Simulation summary

BLYP gives cobalt boride (CoB) [Pnma] an E_form of -0.2 eV per atom. DD-r²SCANH with spin-orbit coupling predicts that potassium tin sulfide (K2Sn2S5) [C2/c] (using the r2SCAN-rVV10 relaxed structure) has a calculated lowest direct bandgap of 3.21 eV. revTPSS gives Hf2InC MAX phase a volume of 17 Å3/atom. r²SCAN0 gives cubic BaF2 [Fm-3m] (remark: without LO-TO splitting) a maximum zone-center phonon frequency (no LO-TO splitting) of 246 cm-1. In the lab, it shows a highest zone-centre phonon of 240.9 cm⁻¹ (fluorite, single crystal, 300 K, Raman spectroscopy). r²SCAN0 predicts that chrysoberyl (BeAl2O4) (based on the r2SCAN crystal structure) has a calculated electronic band gap of 9.7 eV. As measured, it has a band gap of 9.0 eV (single crystal, 300 K, estimate from VUV reflection and luminescence excitation spectra). RPBE gives GdAg2 intermetallic [I4/mmm] an E_form of -0.3 eV per atom. RPBE, Reuss's bound, as under hydrostatic pressure gives PdCrO2 [R-3m] a K0 of 145 GPa. HSE06 gives As2O5 [P212121] a volume of 12 Å3/atom. Experimentally, As2O5 (P212121) has a volume of 12.07 Å³/atom (diffraction). revTPSS gives rock-salt RbH [Fm-3m] a volume of 27 Å3/atom. Experiment gives it a volume of 27.35 Å³/atom (298 K, diffraction). RPBE predicts that InI [Cmcm] (remark: it relaxed far from the starting structure) has a lattice constant a of 5.125 Å, a b lattice parameter of 17.747 Å and a lattice constant c of 5.157 Å. Experiment gives it a = 4.75, b = 12.76, c = 4.91 Å (diffraction, on the paper's own axes). r²SCAN0 gives LiBa4Ga5Se12 [P-421c] (on the r2SCAN+rVV10 structure) a calculated electronic band gap of 3.9 eV. HSE06 predicts that indium selenide (In4Se3) [Pnnm] has a θD of 175 K. As measured, In4Se3 (Pnnm) has a Debye temperature of 198 K (from elastic constants, ultrasonic pulse-echo). revPBE+D3 gives lithium nitride (Li3N) [P6/mmm] a lattice constant a of 3.517 Å and a lattice constant c of 3.729 Å. When it is measured, a = 3.652, c = 3.866 Å (hexagonal). PBE predicts that B1 BaO has a high-frequency relative permittivity of 4.18. In the lab, it shows an electronic permittivity of 3.83 (rocksalt). HSE06+D3 gives LiEuPSe4 [Ama2] an E_form of -1.1 eV per atom. B3LYP predicts that tetragonal USi2 has a lattice constant a of 3.990 Å and a lattice constant c of 15.052 Å. Experimentally, it has a = 3.98 Å (X-ray diffraction). r2SCAN predicts that cesium antimonide (Cs2Sb) [Pnma] has a lattice constant a of 16.452 Å, a b lattice parameter of 6.465 Å and a lattice constant c of 11.262 Å. In the lab, it shows a = 15.985, b = 6.319, c = 10.995 Å (diffraction, on the paper's own axes). MS2 gives palladium selenide (PdSe) [P42/mbc] a lattice constant a of 11.604 Å and a lattice constant c of 7.035 Å. Measurements on PdSe (P42/mbc) find a = 11.565, c = 6.998 Å. B3LYP gives NiSO4 [Cmcm] a calculated electronic band gap of 4.7 eV. r²SCAN+D3 gives face-centered cubic Sr a net spin moment of 0.2 μ_B/atom. r²SCAN+D3 predicts that Heusler Rh2MnGe [Fm-3m] has a volume of 14 Å3/atom. r²SCAN0 predicts that barium aluminum selenide (BaAl4Se7) [Pc] has an E_form of -1.4 eV per atom. BLYP predicts that Pb5Ge3O11 [P3] has an E_form of -1.5 eV per atom. LAK predicts that gold selenide (AuSe) [C2/m] has a calculated lowest direct bandgap of 1.40 eV. PBE+D3 gives scheelite-type SrMoO4 [I41/a] (remark: without LO-TO splitting) a maximum zone-center phonon frequency (no LO-TO splitting) of 879 cm-1. Experimentally, SrMoO4 (I41/a) has a highest zone-centre phonon of 886 cm⁻¹ (powder, FT-Raman). optB86b-vdW predicts that ZrSiS [P4/nmm] has a K0 of 135 GPa. In experiments on it, the bulk modulus is 141 GPa (tetragonal PbFCl-type, high-pressure synchrotron XRD). PBEsol gives ZnCr2O4 [Fd-3m] (remark: the highest of several) a zone-centre longitudinal optic mode frequency of 661 cm-1. r2SCAN gives cerium nickel carbide (CeNiC2) [Amm2] a c33 of 251 GPa, a c44 of 116 GPa and a c66 of 74.0 GPa. rev-vdW-DF2 predicts that α-FeP4 has a lattice constant a of 4.616 Å, a b lattice parameter of 13.676 Å, a lattice constant c of 7.004 Å and a unit cell parameter beta of 101.55 °. BLYP predicts that hexagonal Ce3Al has a net spin moment of 0.6 μ_B/atom. BLYP predicts that FeGe(OH)6 [P1] has a net spin moment of 0.3 μ_B/atom. rev-vdW-DF2 predicts that yttrium nickel silicide (YNiSi3) [Cmmm] has a lattice constant a of 3.929 Å, a b lattice parameter of 20.965 Å and a lattice constant c of 3.948 Å. Measurements on it find a = 3.93, b = 21.021, c = 3.96 Å (single crystal, single-crystal X-ray diffraction, on the paper's own axes).